formula; space group; theory; remark; result; observed
hexagonal rhenium diboride; -; BLYP; -; "unit-cell parameter a 2.946 Å; c-axis length 7.548 Å"; a = 2.899 Å (hexagonal ReB2, synchrotron powder XRD)
MnPS3 (manganese phosphorus trisulfide); C2/m; vdW-DF3-opt2; -; "unit-cell parameter a 5.994 Å; cell length b 10.396 Å; c-axis length 6.679 Å; beta 107.22 deg"; a = 6.05, b = 10.52, c = 6.8 Å (monoclinic layered, powder, 300 K, diffraction, on the paper's own axes)
SrLiBO3; P2_1/c; revPBE+D3; -; "unit-cell parameter a 6.426 Å; cell length b 6.733 Å; c-axis length 7.642 Å; beta 122.10 deg"; a = 6.476, b = 6.684 Å (diffraction, on the paper's own axes)
Mg2Ca; P6_3/mmc; PBE; -; "unit-cell parameter a 6.237 Å; c-axis length 10.084 Å"; a = 6.23, c = 10.12 Å (hexagonal, phase in as-cast multiphase Mg-Ca-Mn-Zr-Y alloy, XRD)
CdEr2S4 spinel; -; HSE06; -; unit-cell parameter a 11.169 Å; a = 11.118 Å (X-ray powder diffraction)
alpha-calcium silicon nitride; -; optB86b-vdW; -; "unit-cell parameter a 5.112 Å; cell length b 10.180 Å; c-axis length 14.860 Å"; a = 5.123, b = 10.207, c = 14.823 Å (150 K, X-ray diffraction, on the paper's own axes)
Pb5S2I6; C2/m; BLYP; it relaxed far from the starting structure; "unit-cell parameter a 16.534 Å; cell length b 4.662 Å; c-axis length 15.868 Å; beta 100.44 deg"; a = 14.338, b = 4.437, c = 14.552 Å (single crystal, single-crystal X-ray diffraction, on the paper's own axes)
tetragonal gamma-lithium metaaluminate; -; HSEsol; -; "unit-cell parameter a 5.131 Å; c-axis length 6.205 Å"; a = 5.171, c = 6.284 Å (γ)
C15 ScIr2; Fd-3m; LAK; -; unit-cell parameter a 7.408 Å; a = 7.348 Å (C15)
CdYCsSe3; Cmcm; LAK; -; "unit-cell parameter a 4.340 Å; cell length b 16.168 Å; c-axis length 11.319 Å"; a = 4.239, b = 15.819, c = 11.064 Å (153 K, diffraction, on the paper's own axes)
rock-salt vanadium mononitride; Fm-3m; r²SCAN; -; unit-cell parameter a 4.151 Å; a = 4.136 Å (fcc metal lattice, 298 K)
CuCsS6; P-1; HSE06+D3; -; "unit-cell parameter a 7.029 Å; cell length b 10.492 Å; c-axis length 11.026 Å; angle between the b and c axes 74.60 deg; beta 86.69 deg; angle between the a and b axes 78.81 deg"; -
hexagonal erbium disilicide; -; BEEF-vdW; -; "unit-cell parameter a 4.076 Å; c-axis length 3.864 Å"; a = 3.79, c = 4.085 Å (AlB2 type)
PbSiO3 (lead metasilicate); P2/c; HSEsol; -; "unit-cell parameter a 11.194 Å; cell length b 7.014 Å; c-axis length 12.943 Å; beta 119.80 deg"; a = 11.195, b = 7.037 Å (single crystal, single-crystal X-ray diffraction, on the paper's own axes)
hexagonal yttrium orthoaluminate; -; PBE; -; "unit-cell parameter a 3.479 Å; c-axis length 11.455 Å"; a = 3.68, c = 10.52 Å ((1,0)-type)
Bi2Ga4O9; Pbam; r²SCAN+rVV10; -; "unit-cell parameter a 7.914 Å; cell length b 8.276 Å; c-axis length 5.886 Å"; a = 7.934, b = 8.301, c = 5.903 Å (four-circle X-ray diffraction, on the paper's own axes)
ZrI3 (zirconium triiodide); Pmmn; RPBE; it relaxed far from the starting structure; "unit-cell parameter a 6.781 Å; cell length b 15.777 Å; c-axis length 9.139 Å"; a = 6.679, b = 12.594, c = 7.292 Å (293 K, diffraction, on the paper's own axes)
MnPSe3 (manganese phosphorus triselenide); R-3; PBE; -; "unit-cell parameter a 6.392 Å; c-axis length 22.970 Å"; a = 6.387, c = 19.996 Å (rhombohedral layered van der Waals, hexagonal setting, diffraction)
D022 TaPd3; I4/mmm; HSE06+D3; -; "unit-cell parameter a 3.835 Å; c-axis length 7.872 Å"; a = 3.89 Å (TiAl3 type (DO22))
Ta2Rb3AsS11; Cc; RPBE; it relaxed far from the starting structure; "unit-cell parameter a 14.950 Å; cell length b 14.624 Å; c-axis length 10.433 Å; beta 97.83 deg"; -
face-centered cubic aluminum; -; SCAN; -; unit-cell parameter a 4.004 Å; a = 4.04 Å (fcc, 298 K)
KCN; Pmmn; revTPSS; -; "unit-cell parameter a 4.241 Å; cell length b 6.217 Å; c-axis length 5.333 Å"; a = 4.192 Å (5 K, neutron powder diffraction, on the paper's own axes)
delta-Ni3Nb; -; r²SCAN-L; -; "unit-cell parameter a 4.236 Å; cell length b 5.099 Å; c-axis length 4.537 Å"; a = 4.25, b = 5.11, c = 4.54 Å (diffraction, on the paper's own axes)
zinc-blende indium(III) phosphide; F-43m; AM05; -; unit-cell parameter a 5.886 Å; a = 5.869 Å (sphalerite, 298 K)
orthorhombic calcium zirconium oxide; Pnma; B3LYP; -; "unit-cell parameter a 5.799 Å; cell length b 8.068 Å; c-axis length 5.619 Å"; a = 4.02 Å (perovskite, on the paper's own axes)
B19 TiPd; Pmma; AM05; -; "unit-cell parameter a 4.525 Å; cell length b 2.754 Å; c-axis length 4.834 Å"; a = 4.56 Å (powder, X-ray diffraction, on the paper's own axes)
YCd4O10B3; Cm; HSE06+D3; -; "unit-cell parameter a 7.870 Å; cell length b 15.634 Å; c-axis length 3.465 Å; beta 99.95 deg"; -
Na2IrO3 (sodium iridate); C2/m; rev-vdW-DF2; -; "unit-cell parameter a 5.495 Å; cell length b 9.484 Å; c-axis length 5.574 Å; beta 109.53 deg"; a = 5.43, b = 9.4, c = 5.61 Å (single crystal, single-crystal XRD, on the paper's own axes)
cubic rubidium hexabromostannate; -; B3LYP; -; unit-cell parameter a 11.151 Å; a = 10.678 Å (powder X-ray diffraction)
Au2Ti; I4/mmm; revPBE+D3; -; "unit-cell parameter a 3.388 Å; c-axis length 8.474 Å"; a = 3.419 Å
Ti4CdCu3O12; Im-3; PBEsol; -; unit-cell parameter a 7.363 Å; a = 7.384 Å (ceramic)
Co2B (dicobalt boride); I4/mcm; rev-vdW-DF2; -; "unit-cell parameter a 4.931 Å; c-axis length 4.231 Å"; a = 5.016, c = 4.221 Å (C16 type)